formula  space group  system  functional  average volume per atom [Å³/atom]  experiment
CoNiO2  P2/m  +1.6% biaxial strain in the (100) plane  PBE  9  -
tetragonal Al₂Cu  P4/mmm, no. 123  at 9 GPa  PBEsol  15  Al2Cu (I4/mcm) at ambient pressure: volume = 14.96 Å³/atom (diffraction)